* carbon, Si_C center in a sheet, 1.85% Si-doped: LAK calculated max. energy gap near E_F 0.345 eV, calculated HOMO-LUMO gap 0.000 eV
* SnGe3S2Se6, nanosheet: HSE calculated VBM–CBM gap 0.73 eV
* ordered Sn0.25Si0.75C (No. 215), neutral V_Sn center, 64-atom supercell: r²SCAN+D3(BJ) calculated max. energy gap near E_F 0.900 eV, calculated HOMO-LUMO gap 0.000 eV
* PtAu (No. 166), (11-20) surface plane, t_film = 5.6 Å: GGA-PBEsol D(E) averaged from about 0.2 eV below to about 0.2 eV above E_F 1.018 states/eV per atom
* Zr3S2Se4 (No. 164), neutral Se_Zr center (next to 6 Se), vs. pure elements, 36 atoms/cell: LDA (remark: doubtful: it includes the strain energy of another functional's geometry) energy of formation 4.93 eV
* Ca2HfZrS6 (No. 26): HSE06@PBE calculated VBM–CBM gap 1.50 eV
* ThGeO4 (I41/amd): GGA-PBEsol mean electronic dielectric constant ε_∞ 4.042, n_∞ (orientational average) 2.011, optical anisotropy Δn (n_e − n_o) 0.083; vs experiment: refractive index = 1.954 (at 589 nm, along c, polarizing microscope)
* SrCo2P2 (I4/mmm), (101) surface, 10.6 Å film: GGA-PBEsol D(E) averaged from about 0.2 eV below to about 0.2 eV above E_F 0.639 states/eV per atom, highest spin moment of any atom 0.000 Bohr magnetons
* CaCdS2O8 (Amm2), (010) surface, 6.9 Å film: GGA-PBEsol γ_surf 0.22 J/m2
* ordered Sb2S1.5Te1.5 (No. 12), nanosheet, 2 monolayers: HSE06@PBE EA 4.44 eV
* In2AlN3 (Cmc21): PET-OMat-S (machine-learned potential) E_f -0.42 eV per atom
* BaZnOS (Cmcm), (100) surface, 5.9 Å film: optB88-vdW calculated minimum direct band gap 2.246 eV
* beta-tritin tetranitride (No. 176): GGA-PBEsol elastic constant C44 33.88 GPa
* β-platinous iodide (No. 14), (001) surface plane, t_film = 13.4 Å: LDA EA 5.39 eV
* bcc indium metal, (001) surface plane, t_film = 7.4 Å: GGA-PBEsol γ_surf 0.46 J/m2; vs experiment: In (I4/mmm): mean surface energy = 0.6 J/m²
* TiSn2S3Se3 (No. 156), Bi_Sn center (next to 3 S and 3 Se), 25% Bi-doped: LDA D(E) averaged from about 0.4 eV below to about 0.4 eV above E_F 0.270 states/eV per atom
* yttrium chromate(V) (No. 88), (001) surface plane, t_film = 5.6 Å: GGA-PBEsol mean distance to the closest neighbouring atom 1.787 angstrom, distance between the top and bottom atomic planes of the slab 4.560 angstrom, minimum distance between any two atoms 1.673 angstrom
* rock salt muriate of potash (No. 225): GGA-PBEsol a-axis lattice constant 6.223 angstrom; vs experiment: a = 6.29 Å (298 K)
* Hf4NbC5 (I4/mmm), (110) surface, 6.9 Å film: rev-vdW-DF2 vacuum work function 4.11 eV
* zinc silicon nitride (No. 156), (11-20) surface plane, t_film = 4.6 Å: PBEsol+U (remark: doubtful: it includes the strain energy of another functional's geometry) γ_surf 1.63 J/m2
* alpha-LiAlO2 (R-3m), (11-20) surface, 8.4 Å film: PBE+D3 (remark: doubtful: it includes the strain energy of another functional's geometry) γ_surf 2.45 J/m2
* alpha-disodium disulfide (No. 189): r²SCAN volume per atom 22.3 Å^3/atom; vs experiment: NaS (R-3m): volume = 26.23 Å³/atom (diffraction)
* 15R-ZnS (R3m), (11-20) surface, 3.8 Å film: GGA-PBE γ_surf 0.30 J/m2
* CoNi3HfZrSi4 (No. 3): GGA-PBE D(E) averaged from about 0.4 eV below to about 0.4 eV above E_F 0.550 states/eV per atom, spin polarization P close to the Fermi level 0.10 %, highest spin moment of any atom 0.631 Bohr magnetons
* GeSi5 (I-4m2), As substituting for Si (site 1 of 3), 1 in 25: GGA-PBE calculated HOMO-LUMO gap 0.000 eV
* tin(IV) oxide, (110) thin film, approximately 7 Å thick: GGA-PBE a-axis lattice constant 5.734 angstrom, unit-cell edge length b 10.36 angstrom, mean distance to the closest neighbouring atom 2.025 angstrom, distance between the outermost atomic planes 6.078 angstrom
* K2SbNbO6 (No. 38): GGA-PBEsol a-axis lattice constant 7.930 angstrom, unit-cell edge length b 5.649 angstrom, c lattice constant 5.654 angstrom
* Si3GeCSn (No. 1): GGA-PBEsol G_Hill 63.27 GPa, Young's modulus (Voigt–Reuss–Hill average) 156.0 GPa, highest Γ-point phonon frequency of the simulation cell 743.7 1/cm, mixing energy relative to Si3Ge2Sn and Si3C2Sn in the Cm structure -5.269 meV per atom
* ordered FeGe0.5Si0.5 (No. 4), (100) surface plane, t_film = 13.7 Å: GGA-PBE D(E) averaged from about 0.2 eV below to about 0.2 eV above E_F 0.918 states/eV per atom, spin polarization P close to the Fermi level -50.96 %, highest spin moment of any atom 2.004 Bohr magnetons
* palladium diselenide (No. 205), (010) surface plane, t_film = 12.5 Å: GGA-PBE D(E) averaged from about 0.2 eV below to about 0.2 eV above E_F 0.457 states/eV per atom
* AuBe (No. 198), (001) surface plane, t_film = 4.7 Å: RPBE vacuum work function 3.71 eV
* WMoS4 (C2/m), sheet, 1 layer: PBE0@PBE calculated VBM–CBM gap 3.03 eV; vs experiment: WMoS4 (alloy, P63/mmc): optical gap = 1.87 eV (1 layer, reflectance contrast at room temperature)